formula; space group; case; functional; remark; result; measured
Sn4SSe2Te; Pm, monoclinic; free-standing 2D crystal, 2 layers; rev-vdW-DF2; -; direction-averaged hole mass mh (harmonic mean) 0.165 m_0; -
GeSb2STe3; R3m, rhombohedral; -; HSE; doubtful: the step to a band edge, which was taken from another method's bands, may not hold here; calculated bandgap 0.50 eV; -
InAlN2; P3m1, trigonal; (11-20) surface plane, 5.0 Å film; PET-OMat-S (machine-learned potential); -; specific surface energy 1.48 J/m²; -
ScAlN2; P3m1; (11-20) surface, 6.7 Å film; r²SCAN; -; specific surface energy 1.58 J/m²; -
Ge5Si2C; P3m1, trigonal; (11-20) surface plane, 3.8 Å film; GGA-PBE; -; electron affinity 4.09 eV; -
NaLiSiH6; F-43m, cubic; (110) surface plane, 5.0 Å film; r²SCAN; -; calculated bandgap 2.80 eV; -
YNbSi4; C2, monoclinic; Ta_Nb defect, 1 in 5; GGA-PBE; doubtful: it includes the strain energy of another functional's geometry; substitution energy 0.29 eV; -
InAlO3; P63/mmc, hexagonal; V_O⁰ defect (3-fold site), 30-atom cell; RPBE; -; calculated HOMO-LUMO gap 0.572 eV; -
CuPt-ordered InGaSb2; -; Sn_In defect, 1 in 7; PET-OMat-S (machine-learned potential); -; substitution energy 0.34 eV; -
MgCdS2; R3m; (11-20) surface, 8.1 Å film; GGA-PBEsol; -; specific surface energy 0.52 J/m²; -
HfSeTe; P3m1; sheet, 4 layers; LDA; -; density of electronic states g(E) within roughly 0.2 eV on either side of the Fermi level 0.240 states/eV per atom; -
FeNiB2; Pmn21, orthorhombic; -; RPBE; doubtful: it includes the strain energy of another functional's geometry; formation energy from the elements -0.27 eV per atom; -
cubic boron monoarsenide; F-43m, cubic; -; AM05; -; "Hill-averaged shear modulus GH 128.7 GPa; E_Hill 295.5 GPa; C11 277.0 GPa; C12 71.46 GPa; C44 149.6 GPa; Voigt-Reuss-Hill Poisson ratio ν_VRH 0.148"; shear modulus = 128 GPa (zinc blende, single crystal, from measured elastic constants), Young's modulus = 388 GPa (cubic, single crystal), C11 = 291 GPa (single crystal, 295 K, picosecond interferometry), C12 = 79.5 GPa (zinc blende, single crystal, from C11 and literature bulk modulus), C44 = 149 GPa (zinc blende, single crystal, 300 K, picosecond ultrasonics with literature bulk modulus), Poisson's ratio = 0.22 (cubic)
CuPt-type InGaAs2; -; Zn_In defect, under -1% of biaxial strain in the (0001) plane ({111} on the underlying cubic axes), 25% Zn; GGA-PBEsol; -; "unit-cell edge length a 4.118 angstrom; cell length c 20.16 angstrom; average distance from the impurity site to the 4 nearest atoms 2.438 angstrom; ΔV/V (per-atom volumes) -1.784 %"; -
MnNi4; I4/mmm, tetragonal; -; PET-OMat-S (machine-learned potential); -; B0 117 GPa; -
γ-CuBr; F-43m; (110) surface, 8.1 Å film; PBEsol+D3(BJ); -; valence band maximum below the vacuum level 5.10 eV; -